DFT results

powellite (CaMoO₄), +1% biaxial strain parallel to (001); DFT (PBEsol) (remark: without LO-TO splitting); highest phonon wavenumber at q = 0 (without LO–TO splitting) 875 cm⁻¹ [observed: unstrained CaMoO4 (I41/a): highest zone-centre phonon = 877 cm⁻¹ (Raman spectroscopy)]
Mg₃Y₆Al₂In [Immm]; DFT (PBEsol); density of states within about 0.4 eV of the Fermi energy 0.630 states/eV per atom; arithmetic mean of the Voigt and Reuss shear moduli 35.82 GPa; Hill Young's modulus EH 89.04 GPa; ω_max(Γ) of the simulation cell 253.2 cm⁻¹; E_mix (ref. MgY₂Al and MgY₂In, both Fm3̄m) -1.230 meV per atom; ν (Hill average) 0.243
NiAuBi₂ [P3̄m1], in the unit cell of NiAuSn₂; DFT (PBEsol) (remark: doubtful); mean carrier speed at the Fermi energy 7.655 10⁵ m/s
NiAs-type AlP [P6₃/mmc], P = 2 GPa; HSE12s; lowest optical phonon frequency at Γ (imaginary shown as negative) 193.5 cm⁻¹
HgO [P3₂21], +4.5% biaxial strain parallel to (112̄0); SevenNet-0+D3(BJ) (machine-learned potential); volume per atom 17.7 Å³/atom [observed: unstrained HgO (Imm2): volume = 16.13 Å³/atom (diffraction)]
La₂ZrInO [P4/mmm]; DFT (PBEsol); calculated energy band gap 0.00 eV
MgScAg₄ [F4̄3m]; PET-OMat-S (machine-learned potential); compression modulus 74 GPa
Fr₂TlScCl₆ [Fm3̄m]; AK13; ⟨ε∞⟩ 2.738; n_avg (long-wavelength limit, mean over directions) 1.655; optical birefringence (extraordinary minus ordinary) 0.000